Simulation summary

With DFT-r2SCAN, we obtain for tetragonal KAg2SbSe4 (space group #121) (+1% biaxial strain in the (100) plane, other dimensions held) (remark: without LO-TO splitting) an ω_max(Γ) of 244 cm-1.

Calculations on LiYSSe (space group R3m) with DFT-PBEsol yield a GH of 29.23 GPa, a Hill-averaged Young's modulus of 73.02 GPa, a C11 of 107.7 GPa, a C12 of 31.02 GPa and a C13 of 24.27 GPa.

Calculations on tetragonal TiZnSb (space group #129) with DFT-r2SCAN yield a mean atomic volume of 19.3 Å3/atom.

With PET-OMAD-S (machine-learned potential), we obtain for tetragonal LaPtSn3 (space group #107) (remark: without LO-TO splitting) an ω_max(Γ) of 199 cm-1.

Calculations on orthorhombic CS2 (space group #64) (at 6 GPa) with DFT (LDA) (remark: without LO-TO splitting) yield an ω_max(Γ) of 1541 cm-1. In the lab, CS2 (Cmce) at ambient pressure shows a highest zone-centre phonon of 1530 cm⁻¹ (ATR infrared).

Calculations on orthorhombic S (space group #63) with rVV10 yield a mean atomic volume of 24.1 Å3/atom. When S (Fddd) is measured, the volume is 25.78 Å³/atom (diffraction).

Calculations on rock-salt HfC (space group Fm-3m) (+2% biaxial strain in the (111) plane) with PET-OMAD-S (machine-learned potential) yield a strain energy of 13.19 meV per atom and a mean in-plane stress σ∥ (positive = tensile) of 8.710 GPa.

With DFT-r2SCAN, we obtain for chalcopyrite BeSiN2 (+2% biaxial strain in the (110) plane, other dimensions held) a computed smallest direct gap of 4.218 eV.

Calculations on orthorhombic YCoAl2 (space group #63) (+1% uniaxial strain along [100]) with r²SCAN+SOC yield a computed bandgap energy of 0.00 eV.

Calculations on pyrite-type SnO2 (space group #205) (+1.5% shear strain between [110] and [001]) with DFT-HSE06 yield a computed bandgap energy of 2.65 eV. Experiment gives SnO2 (P42/mnm) a band gap of 3.6 eV (n-type).

With DFT (LDA), we obtain for cubic RhAu3 (space group #221) a mean atomic volume of 16.0 Å3/atom.

Calculations on orthorhombic Zn3S2Se (space group #36) with evGW0@r²SCAN yield a computed bandgap energy of 3.61 eV.